Calculations on In$_{5}$AgTe$_{8}$ [P$\bar{4}$2m, tetragonal] with M05-2X yield a calculated direct band gap of 3.465 eV. As measured, In5AgTe8 (alloy, I-42m) has a band gap of 0.99 eV (UV-vis absorption).

Calculations on ZnTe [F-43m] with WC yield a calculated direct band gap of 1.095 eV. In experiments on ZnTe (F-43m), the band gap is 2.25 eV (cubic, 300 K).

With DD-RSH-CAM, we obtain for KHBr$_{2}$ [C2/c, monoclinic] (in the unit cell of KHI$_{2}$) a calculated direct band gap of 7.894 eV.

With HSE06, we obtain for ε-Bi2O3 [Pccn] (-3% biaxial strain in the (100) plane) a calculated direct band gap of 2.983 eV, an energy relative to the unstrained structure of 9.566 meV atom⁻¹ and a mean biaxial stress (tension positive) of -2.664 GPa. In the lab, unstrained Bi2O3 (β, tetragonal, P-421c) shows a band gap of 2.58 eV.

Calculations on Cd5Se4Te [R3m] with TASK yield a calculated direct band gap of 1.300 eV. As measured, CdSe0.8Te0.2 (alloy, P63mc) has a band gap of 1.56 eV (film, optical absorption).

Calculations on ZnMg$_{2}$O$_{3}$ [Cc, monoclinic] (under biaxial strain of +2.4% in the (001) plane) with HLE17 yield a calculated direct band gap of 3.598 eV.

With rev-vdW-DF2, we obtain for Pt$_{3}$ZrS$_{8}$ [P$\bar{3}$m1, trigonal] (in the unit cell of Hf$_{3}$ZrS$_{8}$) a calculated direct band gap of 0.817 eV.

Calculations on SiSn [P-6m2] (at 3 GPa) with LDA (VWN) (remark: doubtful: the gap is so narrow that the bands may be crossed or inverted) yield a calculated direct band gap of 0.148 eV.

With evGW@r²SCAN, we obtain for Al$_{2}$Ga$_{2}$P$_{3}$Sb [R3m, rhombohedral] (shear strain of +6.75% between the [0001] and [1$\bar{1}$00] directions) a calculated direct band gap of 1.335 eV.

With HSE06, we obtain for LuBi$_{2}$O$_{4}$F [C2/m, monoclinic] a calculated direct band gap of 3.953 eV.

Calculations on Sn$_{2}$HfS$_{5}$Se [P3m1, trigonal] with HSE06+D3(BJ) yield a calculated direct band gap of 1.989 eV and a directionally averaged hole effective mass (harmonic mean) of 0.578 m₀.

Calculations on SnBi2Te4 [R-3m] with rVV10 yield a calculated direct band gap of 0.352 eV.

Calculations on Ga$_{4}$N$_{3}$P [Cm, monoclinic] (in the unit cell of Al$_{4}$N$_{3}$P) with HSE06 yield a calculated direct band gap of 0.815 eV.

Calculations on ordered Ge$_{0.625}$Si$_{0.375}$ [Cm, monoclinic] (under biaxial strain of +2% in the (010) plane, other dimensions fixed) with GFN1-xTB (tight binding) yield a calculated direct band gap of 0.652 eV.

With RS-DDH, we obtain for ZrHfBa$_{2}$O$_{6}$ [Fm$\bar{3}$m, cubic] a calculated direct band gap of 5.287 eV.

Calculations on Hf2TiGeC4 [P3m1] with HSE06 yield a calculated direct band gap of 1.875 eV and a directionally averaged hole effective mass (harmonic mean) of 1.242 m₀.

Calculations on InAl4As4Sb [I-4m2] (on the lattice of GaAl4As4Sb) with MS-PBEl yield a calculated direct band gap of 1.306 eV.

Calculations on AlGaScN$_{3}$ [Imm2, orthorhombic] (external pressure of 5 GPa) with GGA-PBEsol yield a calculated direct band gap of 2.034 eV.

Calculations on ZnMgSeS [P1, triclinic] (under biaxial strain of -2.4% in the (001) plane) with GLLB-SC yield a calculated direct band gap of 3.373 eV.

With GW (G₀W₀@HSE06), we obtain for Al$_{3}$InZn$_{2}$O$_{8}$ [R$\bar{3}$m, rhombohedral] a calculated direct band gap of 5.683 eV.

With DD-r²SCANH, we obtain for Mg$_{3}$STe$_{2}$ [P$\bar{3}$m1, trigonal] (under biaxial strain of +2% in the (10$\bar{1}$0) plane, other dimensions fixed) a calculated direct band gap of 2.380 eV.

With HSE06, we obtain for HfSiO4 [P63mc] a calculated direct band gap of 6.363 eV.

Calculations on SiCl$_{3}$ [R$\bar{3}$, rhombohedral] (external pressure of 2 GPa) with r²SCAN+D3(BJ) yield a calculated direct band gap of 5.566 eV.

With HSE06, we obtain for ScGaO3 [R-3c] a calculated direct band gap of 5.670 eV and a directionally averaged hole effective mass (harmonic mean) of 1.111 m₀.